{"formula": "ZnSe0.109S0.891", "sg": "F-43m, #216", "case": "random alloy", "xc": "DFT-r2SCAN", "volume [Å³/atom]": 19.9}
{"formula": "NiSe2Te", "sg": "P21, #4", "xc": "r²SCAN+rVV10", "volume [Å³/atom]": 23.2}
{"formula": "Ni0.667Mn2.333V2O8", "sg": "Cmce, #64", "case": "random alloy", "xc": "r²SCAN+U", "volume [Å³/atom]": 11.6}
{"formula": "BaCaGaRh", "sg": "R3m, #160", "xc": "r²SCAN+rVV10", "volume [Å³/atom]": 32.0}
{"formula": "ZrIr0.5Pd0.5Ge", "sg": "Pnma, #62", "case": "random alloy", "xc": "DFT-r2SCAN", "volume [Å³/atom]": 16.9}
{"formula": "Ru2P", "sg": "Pnma", "xc": "DFT-r2SCAN", "volume [Å³/atom]": 13.1, "expt.": "volume = 13.09 Å³/atom (diffraction)"}
{"formula": "Ta3BGa", "sg": "P4/mbm, #127", "case": "random alloy", "xc": "DFT-r2SCAN", "volume [Å³/atom]": 14.5}
{"formula": "Mo0.625W0.375O3", "sg": "P21/c", "case": "random alloy", "xc": "DFT-r2SCAN", "volume [Å³/atom]": 13.4}
{"formula": "AlN0.967Sb0.033", "sg": "P63mc, #186", "case": "random alloy", "xc": "DFT-r2SCAN", "volume [Å³/atom]": 10.8}
{"formula": "Al2GaP3", "sg": "Cc, #9", "xc": "DFT-r2SCAN", "volume [Å³/atom]": 20.5}
{"formula": "Sc0.25Mg0.75Pd3", "sg": "Pm-3m, #221", "case": "random alloy", "xc": "DFT-r2SCAN", "volume [Å³/atom]": 15.3}
{"formula": "O2SSc2", "sg": "P63/mmc, #194", "xc": "DFT-r2SCAN", "volume [Å³/atom]": 13.5, "expt.": "volume = 13.43 Å³/atom (diffraction)"}
{"formula": "AgBiP2Se6", "sg": "R-3, #148", "xc": "r²SCAN+rVV10", "volume [Å³/atom]": 25.7, "expt.": "volume = 25.30 Å³/atom (293 K, diffraction)"}
{"formula": "Hf0.938Cr0.062O2", "sg": "P21/c", "case": "random alloy", "xc": "DFT-r2SCAN", "volume [Å³/atom]": 11.4}
{"formula": "GaSb0.378P0.622", "sg": "F-43m, #216", "case": "random alloy", "xc": "r²SCAN+rVV10", "volume [Å³/atom]": 22.9}
{"formula": "Au3Ba6In", "sg": "P21/m, #11", "xc": "DFT-r2SCAN", "volume [Å³/atom]": 43.3}
{"formula": "Sr0.257Ba0.743O2", "sg": "I4/mmm, #139", "case": "random alloy", "xc": "DFT-r2SCAN", "volume [Å³/atom]": 16.1}
{"formula": "ordered Hf0.25Ti0.75C", "sg": "Pm-3m, #221", "xc": "DFT-r2SCAN", "volume [Å³/atom]": 10.8}
{"formula": "NiBi2", "sg": "P-3m1", "xc": "r²SCAN+rVV10", "volume [Å³/atom]": 24.4}
{"formula": "ordered Ag2Te0.5Se2.5", "sg": "I4/m, #87", "xc": "DFT-r2SCAN", "volume [Å³/atom]": 21.9}
{"formula": "O3RuSr", "sg": "C2221, #20", "xc": "DFT-r2SCAN", "volume [Å³/atom]": 12.7, "expt.": "O3RuSr (Pnma): volume = 12.08 Å³/atom (diffraction)"}
{"formula": "Lu3O6Sc", "sg": "R-3, #148", "xc": "DFT-r2SCAN", "volume [Å³/atom]": 13.4}
{"formula": "YV0.5Co0.5O3", "sg": "Pnma, #62", "case": "random alloy", "xc": "r²SCAN+U", "volume [Å³/atom]": 11.0}
{"formula": "AuCa6N", "sg": "C2/m, #12", "xc": "r²SCAN+rVV10", "volume [Å³/atom]": 30.9}